{"formula": "Cs2VF2Br4", "sg": "I4/mmm", "xc": "DFT (PBEsol)", "average volume per atom [Å³ per atom]": 32}
{"formula": "CaZn3Al", "sg": "I4mm", "xc": "DFT (r2SCAN)", "average volume per atom [Å³ per atom]": 19}
{"formula": "Tl2HgGeTe4", "sg": "I-42m", "lab value": "volume 30.85 Å³/atom (175 K, diffraction)", "xc": "DFT (r2SCAN)", "average volume per atom [Å³ per atom]": 33}
{"formula": "La8As3PSe4", "sg": "C2", "xc": "PET-OMAD-S (machine-learned potential)", "average volume per atom [Å³ per atom]": 28}
{"formula": "Hf5Zn3", "sg": "P4/mmm", "xc": "DFT (r2SCAN)", "average volume per atom [Å³ per atom]": 19}
{"formula": "CaRhFeAsP", "sg": "C2", "xc": "DFT (r2SCAN)", "remark": "doubtful: it relaxed to a cell whose proportions differ from the given one's by over 8%", "average volume per atom [Å³ per atom]": 17}
{"formula": "SbS2", "sg": "C2/m", "xc": "HSE06+D3", "average volume per atom [Å³ per atom]": 24}
{"formula": "Sb3TeSe", "sg": "P2/m", "xc": "DFT (r2SCAN)", "average volume per atom [Å³ per atom]": 31}
{"formula": "Nb2Ni3", "sg": "C2/m", "xc": "PET-OMat-S (machine-learned potential)", "average volume per atom [Å³ per atom]": 14}
{"formula": "WMo2S4Te2", "sg": "Cm", "xc": "rVV10", "average volume per atom [Å³ per atom]": 21}
{"formula": "ZrWMoS6", "sg": "Cm", "xc": "r²SCAN+rVV10", "average volume per atom [Å³ per atom]": 19}
{"formula": "Be4CdTe5", "sg": "I-4m2", "xc": "DFT (PBEsol)", "average volume per atom [Å³ per atom]": 24}
{"formula": "YbZn2As2", "sg": "P-3m1", "xc": "DFT (PBEsol)", "average volume per atom [Å³ per atom]": 20}
{"formula": "Ba3Pd2Ge4", "sg": "C2/m", "xc": "MACE-MPA-0 (machine-learned potential)", "average volume per atom [Å³ per atom]": 28}
{"formula": "MgZn2Se2S", "sg": "Cm", "xc": "MACE-MPA-0 (machine-learned potential)", "average volume per atom [Å³ per atom]": 24}
{"formula": "Co3Rh2NiAl6", "sg": "Immm", "xc": "DFT (PBEsol)", "average volume per atom [Å³ per atom]": 12}
{"formula": "Nb4B7C", "sg": "P-6m2", "xc": "hybrid DFT (HSE06)", "average volume per atom [Å³ per atom]": 10}
{"formula": "CoNiInSb", "sg": "Pmma", "xc": "hybrid DFT (HSE06)", "remark": "doubtful", "average volume per atom [Å³ per atom]": 18}
{"formula": "Au2Ag7Ga2", "sg": "C2/m", "xc": "MACE-MPA-0 (machine-learned potential)", "average volume per atom [Å³ per atom]": 18}
{"formula": "CaCu4Al8", "sg": "I4/mmm", "xc": "MACE-MPA-0 (machine-learned potential)", "average volume per atom [Å³ per atom]": 16}
{"formula": "Hf8Ti4OsRu3", "sg": "I4/mmm", "xc": "DFT (r2SCAN)", "average volume per atom [Å³ per atom]": 18}
{"formula": "NbCr2Se5S", "sg": "Cm", "xc": "rev-vdW-DF2", "average volume per atom [Å³ per atom]": 20}
{"formula": "SrPbZr3O8", "sg": "Cm", "xc": "LC-ωPBE", "average volume per atom [Å³ per atom]": 16}
{"formula": "Y4Co4InGa", "sg": "C2", "xc": "hybrid DFT (HSE06)", "remark": "doubtful", "average volume per atom [Å³ per atom]": 21}
{"formula": "Fe3Al", "sg": "Immm", "xc": "PET-OMat-S (machine-learned potential)", "average volume per atom [Å³ per atom]": 12}
{"formula": "LiPtSn", "sg": "F-43m", "xc": "hybrid DFT (HSE06)", "average volume per atom [Å³ per atom]": 19}
{"formula": "Al2GeO5", "sg": "Cmcm", "xc": "DFT (PBEsol)", "average volume per atom [Å³ per atom]": 10}
{"formula": "La4NP2Bi", "sg": "Cmcm", "xc": "MACE-MPA-0 (machine-learned potential)", "average volume per atom [Å³ per atom]": 29}
{"formula": "Ni8PdAuSn2", "sg": "P-1", "xc": "PET-OMat-S (machine-learned potential)", "average volume per atom [Å³ per atom]": 13}
{"formula": "Sr4PSbCl2", "sg": "P2/m", "xc": "PET-MAD-S 1.6 (machine-learned potential)", "average volume per atom [Å³ per atom]": 33}
{"formula": "Mg8Pd2Sn3", "sg": "Cmmm", "xc": "DFT (PBEsol)", "average volume per atom [Å³ per atom]": 22}
{"formula": "ordered PbS0.5Se0.5", "sg": "I4_1/amd", "xc": "r²SCAN+rVV10", "average volume per atom [Å³ per atom]": 28}